| compound | symmetry | case | experiment | theory | remark | result |
|---|---|---|---|---|---|---|
| Cu3In4Sn | P4mm | - | - | rev-vdW-DF2 | doubtful | DOS within ~0.2 eV of E$_{F}$ 0.349 states/eV per atom |
| Pu$_{2}$O$_{2}$Te | P-3m1, no. 164 | - | - | TASK | - | net spin moment 2.0 μB per atom |
| Rb4ZrTiBi4 | I222 | - | - | HSE | - | volume 45 Å³/atom |
| zinc-blende MnTe | - | biaxial ε$_{∥}$ = +1.5%, (111) plane | - | LDA | - | net spin moment 2.3 μB per atom |
| Bi$_{2}$Ge$_{3}$O$_{9}$ | P6$_{3}$/m, no. 176 | biaxial ε$_{∥}$ = -3.6%, (11-20) plane | unstrained Bi2Ge3O9 (P63/m): volume 14.86 Å³/atom (diffraction) | rev-vdW-DF2 | - | volume 14 Å³/atom |
| PbHfN$_{2}$O$_{8}$ | P-3, no. 147 | - | - | HSE | - | effective mass of electrons 0.81 m_0 |
| Ag$_{3}$HfF$_{7}$ | Cm, no. 8 | uniaxial strain ∥ [100]: -2.4% | - | SevenNet-0 (machine-learned potential) | - | total energy per atom referenced to zero strain 0.888 meV atom⁻¹; uniaxial stress (tension positive) -0.742 GPa |
| In$_{4}$Al$_{3}$Sb$_{4}$As$_{3}$ | Imm2, no. 44 | cell parameters taken from Ga$_{4}$Al$_{3}$Sb$_{4}$As$_{3}$ | - | HSE12 | - | theoretical minimum direct band gap 1.550 eV |
| Sc$_{2}$Ir$_{3}$Pb$_{2}$ | R3m, no. 160 | - | - | v2-sregTM | - | DOS within ~0.2 eV of E$_{F}$ 0.344 states/eV per atom |
| SrZrIrAl | F-43m, no. 216 | - | - | MACE-MPA-0 (machine-learned potential) | - | formation energy per atom -0.1 eV atom⁻¹ |
| C$_{5}$H$_{11}$NO$_{5}$ | Cc, no. 9 | at a pressure of 4 GPa | - | DD-r2SCANH | - | theoretical minimum direct band gap 9.192 eV |
| Fe2Ir4Au3 | C2/m | - | - | HSE | - | net spin moment 1.1 μB per atom |
| ordered Ga$_{1.5}$Al$_{1.5}$P$_{2}$N | P3m1, no. 156 | - | - | PBEsol+SOC | - | elastic stiffness c44 46.30 GPa; Poisson's ratio from the Hill-averaged bulk and shear moduli 0.283; Vickers hardness predicted by an empirical model 7.941 GPa; longitudinal sound velocity v$_{l}$ (polycrystalline) 6.909 km/s; polycrystalline transverse sound velocity 3.803 km/s; Debye temperature from elastic constants 492.5 K |
| HgZnSeTe | Cc | - | - | r²SCAN | - | directional harmonic mean hole mass ⟨1/m$_{h}$*⟩⁻¹ 0.102 m_0 |
| MoAs$_{2}$ | Cmc2$_{1}$, no. 36 | at a pressure of 12 GPa | MoAs2 (C2) at ambient pressure: volume 16.77 Å³/atom (diffraction) | PET-OMat-S (machine-learned potential) | - | volume 16 Å³/atom |
| Mn5HgS4Se2 | P3m1 | - | - | SevenNet-0 (machine-learned potential) | - | volume 24 Å³/atom |